Simulation summary

Mn1 Ni2 (I4₁/amd)
functional: r2SCAN+rVV10
total magnetic moment per atom: 1.62 μ_B/atom

Ag2 Al15 Co3 Ni1 (Cm)
functional: r²SCAN
total magnetic moment per atom: 0.13 μ_B/atom

1T-CrTe₂
functional: LDA
total magnetic moment per atom: 0.79 μ_B/atom
experiment: saturation moment per atom = 0.5667 μB

CoAg2Al2 (R3m), (11-20) surface, 8.4 Å film
functional: r2SCAN+rVV10
total magnetic moment per atom: 0.34 μ_B/atom

Cu1 Ga1 Ir1 V1, (110) film, ~10 Å thick, outermost Cu replaced by Mn
functional: r²SCAN
total magnetic moment per atom: 0.59 μ_B/atom

Co1 Ir2(100) surface (C2/m), 4.7 Å thick layer
functional: PBEsol+SOC
total magnetic moment per atom: 0.53 μ_B/atom

Rb2VCl3F (Immm)
functional: GGA-PBEsol
remark: not the ground state
total magnetic moment per atom: 0.43 μ_B/atom

Co1 Fe2 Ni2 Pt1(110) surface (P4mm), 3.6 Å thick layer
functional: r²SCAN
total magnetic moment per atom: 1.68 μ_B/atom

Co2 Ir1(112̄0) surface (P6̄m2), 6.5 Å thick layer
functional: GGA-PBEsol
remark: not the ground state
total magnetic moment per atom: 1.26 μ_B/atom

Co4 Fe2 Pd1 Pt5 (Cm)
functional: GGA-PBEsol
total magnetic moment per atom: 1.21 μ_B/atom

BaVNiP2 (I-4m2), (100) surface, 3.9 Å film
functional: GGA-PBEsol
total magnetic moment per atom: 0.20 μ_B/atom

Fe2 Ni5 (R3̄m)
functional: GGA-PBEsol
total magnetic moment per atom: 1.14 μ_B/atom

L12 TiCo3 (Pm-3m), (311) surface, 6.4 Å film
functional: r²SCAN
remark: doubtful
total magnetic moment per atom: 0.85 μ_B/atom

Cr1 Cu3 Pd3(0001) surface (P6₃/m), 11.0 Å thick layer
functional: r²SCAN
remark: not the ground state
total magnetic moment per atom: 0.60 μ_B/atom

Co1 Fe1 Ni4 Pt4(110) surface (P4mm), 3.8 Å thick layer
functional: HISS
remark: doubtful: the cells may be in different spin or electronic states, so their differences needn't come from the stated change
total magnetic moment per atom: 1.14 μ_B/atom

RuIr2Co (P4/mmm)
functional: optPBE-vdW
remark: doubtful
total magnetic moment per atom: 0.28 μ_B/atom

F6 Mn2 Sr1 (P3̄1m)
functional: optB88-vdW
total magnetic moment per atom: 1.11 μ_B/atom

NbAu6Ni (P4/mmm)
functional: MS-B86bl
total magnetic moment per atom: 0.03 μ_B/atom

Mn1 Pt3(0001) surface (P6₃/mmc), 6.8 Å thick layer
functional: HSEsol
total magnetic moment per atom: 1.17 μ_B/atom

Ni5 Pd2 Pt2(100) surface (C2/m), 10.4 Å thick layer
functional: r²SCAN
total magnetic moment per atom: 0.62 μ_B/atom

Se6 V1 Zr2 (R3̄)
functional: r2SCAN+D3(BJ)
total magnetic moment per atom: 0.13 μ_B/atom

Mn2 Nb1 V1(110) surface (P4/mmm), 8.3 Å thick layer
functional: r²SCAN
remark: doubtful
total magnetic moment per atom: 0.45 μ_B/atom

Cr3 Pt2 W3 (R32)
functional: optB86b-vdW
total magnetic moment per atom: 0.29 μ_B/atom

Eu1 Hf1 S3(001) surface (Pnma), 12.9 Å thick layer
functional: HISS
total magnetic moment per atom: 1.40 μ_B/atom